Simulation summary

We ran r²SCAN+rVV10 on Ca3YSb3 [Cc] and found that its magnetization M is 0.00 μ_B/atom.

When CaCdS2 [R-3m] is calculated with HSE06, the theoretical minimum vertical gap between the valence and conduction bands is 3.65 eV.

When LaHgCd [P63/mmc] is calculated with PBEsol, the mean atomic volume is 25.2 Å3/atom.

We ran r2SCAN on Cs4K2(O2)3 [Immm] and found that its energy relative to competing phases is 16 meV per atom.

We ran r²SCAN+U on Sr2MnTcO6 [I4/m] and found that its formation energy is -2.52 eV/atom.

In experiments on CsHgBr3 (P32), the volume is 37.04 Å³/atom (296 K, diffraction). We ran r2SCAN on CsHgBr3 [P63/mmc] and found that its mean atomic volume is 36.1 Å3/atom.

We ran r²SCAN+U+rVV10 on LiFeMo3Cl12 [P312] and found that its mass density is 3.33 g/cm^3 and its energy relative to competing phases is 36 meV per atom.

We ran HSEsol on AlBS3 [P61] and found that its mean atomic volume is 16.9 Å3/atom.

We ran r2SCAN on Sr2Rh2Sn [Fdd2] and found that its mass density is 6.62 g/cm^3, its energy relative to competing phases is 39 meV per atom, its cohesive energy per atom is 4.08 eV/atom and its DOS at EF is 0.62 per eV per atom.

We ran a study of an altermagnet's splitting in HSE06 (with r²SCAN+U+rVV10's k-mesh correction) on Fe2CrBr6 [Pnnm] and found that its HSE06-calculated average altermagnetic (AM) splitting of opposite-spin bands is 0.091 eV.

We ran r2SCAN on KMgP3O9 [R3] and found that its mass density is 2.38 g/cm^3, its energy relative to competing phases is -16 meV per atom and its cohesive energy per atom is 5.29 eV/atom.

When HfIr [F-43m] is calculated with PBE, the mean atomic volume is 26.4 Å3/atom.

We ran r2SCAN on BeSiF6 [Fm-3m] and found that its mean atomic volume is 10.1 Å3/atom.

We ran HSE06 on RbTlAu2I4 [P2/m] and found that its theoretical minimum vertical gap between the valence and conduction bands is 2.37 eV.

When AgScSe2 (orthorhombic, AgErSe2 type, P212121) is measured, the density is 5.33 g/cm³ (X-ray density). We ran r2SCAN on AgScSe2 [R-3m] and found that its mass density is 5.86 g/cm^3, its energy relative to competing phases is 36 meV per atom and its cohesive energy per atom is 4.23 eV/atom.

We ran r2SCAN on BaSrPt2As2 [P63/mmc] and found that its mass density is 8.52 g/cm^3, its energy relative to competing phases is 12 meV per atom, its cohesive energy per atom is 4.63 eV/atom and its DOS at EF is 0.50 per eV per atom.

Measurements on ZrSnSe3 (orthorhombic needle-like phase, Pnma) find a band gap of 1.0 eV (single crystal, 300 K, spectroscopic ellipsometry). We ran HSE06 on ZrSnSe3 [P3m1] and found that its theoretical band gap Eg is 0.14 eV.

We ran HSE06 on CsNaHgTe2 [I-4m2] and found that its theoretical minimum vertical gap between the valence and conduction bands is 1.13 eV.

When MgP2O6 [C222] is calculated with HSE06, the formation energy is -2.44 eV/atom.

We ran r2SCAN on LiIrNbO6 [P42nm] and found that its mean atomic volume is 11.1 Å3/atom.

We ran r2SCAN on Hf3TaFe7Be [P3m1] and found that its mean atomic volume is 13.8 Å3/atom.

When BaMnNiAs2 [P4/nmm] is calculated with r2SCAN, the mass density is 6.13 g/cm^3, the energy relative to competing phases is 5 meV per atom, the cohesive energy per atom is 4.00 eV/atom and the DOS at EF is 0.44 per eV per atom.

We ran r²SCAN+rVV10 on lead scandium niobate [R3] and found that its magnetization M is 0.00 μ_B/atom.

When BeSc2(SO4)4 [P-4] is calculated with an optimally tuned hybrid (PBE-based), the theoretical Eg^dir − Eg (optimally tuned hybrid) is 0.06 eV, the short-range HFX fraction αSR (tuned) is 41.5 % and the spatial spread of the Wannier orbital on which the hybrid functional is tuned is 3.44 Å².

When CsTi2AsTe2 [P4/mmm] is calculated with r2SCAN, the theoretical band gap Eg is 0.00 eV.

When ThCuGa [I41md] is calculated with PBEsol, the mean atomic volume is 20.5 Å3/atom.

When Bi3CrO6 [P21/m] is calculated with r²SCAN+U, the mass density is 7.79 g/cm^3 and the energy relative to competing phases is 55 meV per atom.

When lithium metaborate [P21] is calculated with HSE06, the HSE06 bulk modulus is 68 GPa, the G_HSE06 is 29 GPa and the HSE06 Young's modulus is 77 GPa.

We ran r2SCAN on ScMoC2 [P63/mmc] and found that its mean atomic volume is 11.6 Å3/atom.

When SrZnO2 [Pnma] is calculated with PBE, the mass density is 5.41 g/cm^3, the energy relative to competing phases is -2 meV per atom and the cohesive energy per atom is 4.32 eV/atom.

In the lab, KScF4 (C2/m) shows a volume of 16.71 Å³/atom (293 K, diffraction). We ran r2SCAN on potassium tetrafluoroscandate [Cmcm] and found that its mean atomic volume is 16.5 Å3/atom.

When LaPt2Ge [P63/mmc] is calculated with r²SCAN+rVV10, the magnetization M is 0.00 μ_B/atom.